{"compound": "Mg3Zn3STe5", "space_group": "P3m1", "method": "PET-OMat-S+D3(BJ) (machine-learned potential)", "bulk modulus K [GPa]": 46}
{"compound": "RhNiAl2", "space_group": "P4/mmm", "method": "GGA-PBE", "bulk modulus K [GPa]": 176}
{"compound": "PtAgCuIn", "space_group": "No. 47", "method": "SevenNet-l3i5 (machine-learned potential)", "bulk modulus K [GPa]": 126}
{"compound": "Al3PAs2", "space_group": "Imm2", "method": "PBEsol+D3(BJ)", "bulk modulus K [GPa]": 79}
{"compound": "WC-type niobium(III) nitride", "space_group": "No. 187", "method": "GGA-PBE", "bulk modulus K [GPa]": 314, "experiment": "NbN (hexagonal epsilon-NbN, P63/mmc): bulk modulus 360 GPa (powder, synchrotron XRD in diamond-anvil cell)"}
{"compound": "W2Mo2Ge3Si5", "space_group": "Amm2", "method": "MACE-MPA-0 (machine-learned potential)", "bulk modulus K [GPa]": 225}
{"compound": "Cd4Mg2S3Se3", "space_group": "No. 156", "method": "PET-OMat-S (machine-learned potential)", "bulk modulus K [GPa]": 49}
{"compound": "L12 LaTl3", "space_group": "No. 221", "method": "GGA-PBEsol", "bulk modulus K [GPa]": 50}